Task: estimate the r2SCAN with independent particles and HSE06's gap result for In2SnTe (I-42d).
Answer: polarization anisotropy of the absorption onset 0.02 eV, electronic contribution to the relative permittivity at the independent-particle level 13.67, maximum theoretical power conversion efficiency (PCE) of a solar absorber layer 500 nm thick 15.1 % and absorption coefficient at 589 nm 40.42 per μm

Q: What does HSE06+D3 give for Ge3TeSe2 (P3m1)?
A: The computed smallest direct gap is 0.93 eV, the crystallographic density D_x is 5.69 g/cc and the formation energy ΔE_cp relative to the most competing phases is 36 meV atom⁻¹.

Task: estimate the DFT (r2SCAN) result for Al2GeTe (I-42d).
Answer: G 33 GPa and elastic modulus 82 GPa

Q: What does r2SCAN+rVV10 give for α-VNaO3 (C2/c)?
A: The volume is 13.4 Å³ per atom.
When VNaO3 (Cc) is measured, the volume is 13.74 Å³/atom (diffraction).

Q: What does r2SCANh give for Mg3Li2Si2 (R3m)?
A: The ΔH_f is -0.24 eV/atom.

Q: What does G0W0 from r2SCAN give for 8H-SiC (P63mc)?
A: The computed lowest direct energy gap at the G0W0 level including spin–orbit interaction is 4.21 eV and the computed energy difference between the lowest direct and fundamental quasiparticle gaps (G₀W₀ including spin–orbit coupling) is 1.19 eV.

Q: What does DFT (r2SCAN) give for MgSc3C4 (Immm)?
A: The K_0 is 146 GPa.

Q: What does r2SCAN+rVV10 give for beta-Sn (I41/amd)?
A: The ΔH_f is 0.07 eV/atom.
Measurements on Sn (gray, Fd-3m) find a formation enthalpy of -0.5 kcal/mol (298 K).

Q: What does HSEsol give for BeCd3Te4 (I-42m)?
A: The volume is 30.4 Å³ per atom.

Task: estimate the DFT (r2SCAN) result for Y2Si (Cmcm).
Answer: net spin moment 0.00 μ_B/atom

Q: What does DFT (r2SCAN) give for Co10FeB3 (Fm-3m)?
A: The max. atomic moment is 3.12 μB, the saturation magnetization is 1.47 T, the magnitude of the spin polarisation P at the Fermi energy is 68 % and the energy of the lowest non-ferromagnetic order relative to the ferromagnetic state is 96 meV per magnetic atom.

Task: estimate the derived from AMSET without the carriers' screening of phonons (r2SCAN's bands fitted to HSE06's, with spin-orbit coupling), and from the phonons' Boltzmann equation (r2SCAN+rVV10) result for ZnNa4P2 (R-3m).
Answer: ZT_max (p-type, T = 900 K, κ_ph scaled from 300 K) 0.618

Q: What does hybrid DFT (HSE06) give for MgCd3Te4 (Amm2)?
A: The computed smallest direct gap is 1.91 eV and the computed band gap including spin-orbit coupling is 1.63 eV.

Q: What does r2SCAN+rVV10 give for the (0001) surface plane of tetradymite-type Sb2Te2Se?
A: The surface formation energy is 0.16 J m-2.

Task: estimate the r2SCAN+rVV10 result for the (110) surface plane of SnGa4Sb2Se (I-4) (remark: may be polar).
Answer: surface formation energy 0.69 J m-2

Q: What does G0W0 from r2SCAN (with r2SCAN's spin-orbit coupling added) give for La2SrSe4 (I-42d)?
A: The computed lowest direct energy gap at the G0W0 level including spin–orbit interaction is 3.10 eV and the computed energy difference between the lowest direct and fundamental quasiparticle gaps (G₀W₀ including spin–orbit coupling) is 0.00 eV.

Q: What does an independent-particle absorption spectrum (r2SCAN, shifted to G0W0's gap) give for Ga4GeSb2Se (I-42m)?
A: The computed absorption onset offset E_onset − E_g is 0.09 eV, the optical birefringence at 589 nm is 0.492 and the refractive index n (λ = 589 nm) is 4.30.

Q: What does HSE06, on the structure from r2SCAN+U give for WNiSrBaO6 (F-43m)?
A: The high-frequency dielectric constant is 4.44.

Task: estimate the strained cells' levels (r2SCAN, without spin-orbit coupling) result for In4S3 (Pnnm).
Answer: DP constant for holes 2.7 eV

Task: estimate the DFT (r2SCAN) result for the (0001) surface plane of Fe3MnTa2 (P63/mmc).
Answer: surface formation energy 2.76 J m-2

Task: estimate the Boltzmann equation in r2SCAN result for Ca2Al2O5 (Ima2).
Answer: coherence fraction κ_C/(κ_P + κ_C) at 300 K from r2SCAN BTE calculations 16.13 %, lattice thermal conductivity anisotropy κ_max/κ_min at 300 K (r2SCAN) 1.33, r2SCAN phonon thermal conductivity κ_ph in the direction of poorest heat conduction at 300 K 4.67 W m-1 K-1, r2SCAN average phonon linewidth-to-frequency ratio at 300 K 3.3 % and BTE-calculated mean phonon thermal conductivity κ_ph at 300 K using the r²SCAN functional 5.46 W m-1 K-1

Task: estimate the r2SCAN+DMFT at 600 K with a fixed double counting result for FeCo3 (Pm-3m).
Answer: sensitivity of the electrical resistivity to a factor-of-ten decrease in the assumed scattering rate 31 %, DMFT power factor in the paramagnetic state at 600 K 2.6 μW/(cm K²) and κ_el (DMFT, PM phase, T = 600 K) 38.1 W m-1 K-1

Q: What does DFT (r2SCAN) give for MgY2N (Cmcm)?
A: The volume is 21.3 Å³ per atom.

Task: estimate the rev-vdW-DF2 result for CsNO3 (Pmmn).
Answer: computed bandgap energy 3.11 eV